formula & symmetry & system & experiment & method & result \\
\hline
Al2 N1 P1 & #160 & biaxially strained by +2% in the (11-20) plane, cell otherwise fixed & - & PET-OMat-S+D3(BJ) (machine-learned potential) & strain-induced change in total energy 11.27 meV per atom; mean in-plane stress (negative in compression) 5.756 GPa \\
SRO & #74 & biaxially strained by +1.5% in the (001) plane, cell otherwise fixed & unstrained SrRuO3 (Pnma): ordered moment 1.4 μB (for Ru, neutron powder diffraction) & DFT-PBE & density of states within about 0.2 eV of the Fermi energy 0.385 states/eV per atom; spin polarisation near the Fermi level -60.57 %; largest atomic spin magnetic moment 1.087 μB; strain-induced change in total energy 6.145 meV per atom; mean in-plane stress (negative in compression) 5.117 GPa \\
rock-salt lead selenide & #225 & - & smallest direct gap 0.29 eV (rocksalt, 300 K) & HSEsol & calculated smallest direct gap 0.773 eV \\
LiNbO3-type manganese titanate & - & at 8 GPa & MnTiO3 (R3c) at ambient pressure: ordered moment 3.9 μB (for Mn, at 2 K, by neutron diffraction) & BLYP & largest atomic spin magnetic moment 4.201 μB \\
WP2 & C2/m & - & volume 14.60 Å³/atom (diffraction) & DFT-PBEsol & V/N 14.4 Å³/atom \\
In1 K1 O6 Zr2 & #123 & at 5 GPa & - & PET-MAD-S 1.6 (machine-learned potential) & V/N 13.5 Å³/atom \\
Al2 Mo3 Nb3 & #25 & - & - & WC & density of states within about 0.2 eV of the Fermi energy 0.923 states/eV per atom \\
Al1 Cu1 Ti1 & #156 & - & - & DFT-PBE & V/N 15.0 Å³/atom \\